Computed values

1. NaCl-type indium(III) phosphide: SevenNet-l3i5 (machine-learned potential) Hill-averaged shear modulus G_H 26.30 GPa, modulus of elasticity (Hill average) 70.66 GPa, energy relative to wurtzite 210.6 meV atom⁻¹, Poisson's ratio (Voigt–Reuss–Hill average) 0.344, isotropic aggregate V_P 4.403 km/s, transverse elastic wave velocity in the polycrystal 2.149 km/s [expt.: InP (F-43m): shear modulus = 33 GPa, Young's modulus = 86 GPa, longitudinal speed of sound = 4.99 km/s, transverse speed of sound = 3.08 km/s; InP (zincblende, F-43m): Poisson's ratio = 0.37 (single crystal, 300 K, stress and strain within (111) plane, derived from measured elastic constants, ultrasound velocity)]
2. Sr2VP2O9 (Cc): PBE+U cell volume per atom 12 Å^3/atom
3. titania (Pbcn, #60), constrained to the SnO2 lattice: r²SCANh calculated smallest valence-to-conduction band gap at the same k-point 3.395 eV [expt.: unstrained TiO2 (anatase, I41/amd): smallest direct gap = 3.98 eV (experiment quoted from earlier work)]
4. Sr2InVO6 (Fm-3m, #225), constrained to the Sr2InTaO6 lattice: r²SCAN (remark: doubtful) reciprocal of the direction-averaged inverse hole effective mass 1.310 m_0
5. CdHgZn2Te4 (R3m, #160): PET-OMAD-S (machine-learned potential) Hill-averaged shear modulus G_H 16.45 GPa, modulus of elasticity (Hill average) 43.86 GPa, second-order elastic constant C11 67.67 GPa, second-order elastic constant C12 31.02 GPa, second-order elastic constant C13 29.96 GPa, second-order elastic constant C33 78.13 GPa
6. CrTaS4 (P-6m2, #187), pressure: 0.5 GPa: SCAN D(E) averaged from about 0.2 eV below to about 0.2 eV above E_F 0.397 states/eV per atom
7. Fe3CoPt3Ni5 (Pmm2), -2.25% biaxial strain in the (001) plane: EAM (force field) E_strain 5.562 meV atom⁻¹, ⟨σ_∥⟩ (tension positive) -3.642 GPa
8. wurtzite boron phosphide: PBEsol static ε_r 9 [expt.: BP (zincblende, F-43m): static permittivity = 11 (300 K)]
9. cubic SnTiO3 (Pm-3m, #221): TPSS cell volume per atom 12 Å^3/atom
10. rubidium calcium bromide (Pm-3m, #221): PBE+D3(BJ) (remark: without LO-TO splitting) highest-frequency Γ mode without LO–TO splitting 214 cm⁻¹
11. W4GeSi7 (Amm2, #38): PBEsol D(E) averaged from about 0.4 eV below to about 0.4 eV above E_F 0.139 states/eV per atom
12. AlB3N2P2 (Pmm2, #25): r²SCAN+rVV10 (remark: doubtful) D(E) averaged from about 0.2 eV below to about 0.2 eV above E_F 0.094 states/eV per atom